According to r2SCAN+D3(BJ)-ATM, VSi₅C₆ in P3m1, trigonal has a cell volume per atom of 10.5 Å3/atom.
According to PET-OMat-S (machine-learned potential), B2 TiCo in Pm-3m (+1% biaxial strain in the (110) plane) has a strain energy per atom of 1.995 meV/atom and a mean in-plane stress (negative in compression) of 2.379 GPa.
According to DFT (PBEsol), Li2O in Fm-3m (+2.4% uniaxial strain along [110]) has a cell volume per atom of 8.1 Å3/atom. When unstrained Li2O (Fm-3m) is measured, the volume is 8.26 Å³/atom (diffraction).
According to PET-OMAD-S (machine-learned potential), ordered ZrTiSi₀.₂₅Ge₀.₇₅ in I4mm, tetragonal has a cell volume per atom of 17.6 Å3/atom.
At the r2SCAN+rVV10 level, HfTi2Ru3Fe3Ge3 in Imm2 shows a cell volume per atom of 13.2 Å3/atom.
According to vdW-DF-cx, HCoO₂ in Cmc2₁, orthorhombic (remark: doubtful: the gap is so narrow that the bands may be crossed or inverted) has a calculated bandgap energy of 0.08 eV.
At the MACE-MPA-0 (machine-learned potential) level, AcLaTl₂Se₂S₂ in P2/m, monoclinic shows a speed of sound (shear waves, polycrystal) of 1.677 km s⁻¹ and a Debye temperature from elastic constants of 174.4 K.
At the r2SCAN meta-GGA level, MgPt₂Si₂ in C2/m, monoclinic shows a lowest optical phonon frequency at Γ (imaginary shown as negative) of 100.3 1/cm.
According to r2SCAN meta-GGA, BiAlTe₃ in P2₁/m, monoclinic has a ΔHf of -0.33 eV atom⁻¹.
At the DFT (PBEsol) level, Al2CS in I-42d shows a lowest optical phonon frequency at Γ (imaginary shown as negative) of 183.6 1/cm, an average high-frequency dielectric constant of 6.695, a lattice thermal conductivity (κxx + κyy + κzz)/3 at 300 K of 54.76 W/(m K), a κL (⊥ c, 300 K) of 54.30 W/(m K), a lattice contribution to the c-axis thermal conductivity at 300 K of 55.68 W/(m K) and an average lattice thermal conductivity of the isotopically pure crystal at 300 K of 55.62 W/(m K).
According to r2SCAN meta-GGA, ZnAlBO₄ in I4̄, tetragonal (+0.8% biaxial strain in the (001) plane) has a strain energy per atom of 0.802 meV/atom and a mean in-plane stress (negative in compression) of 1.596 GPa.
According to vdW-DF-cx, LaBrI₂ in P2₁/m, monoclinic has an effective mass of electrons of 1.67 mₑ.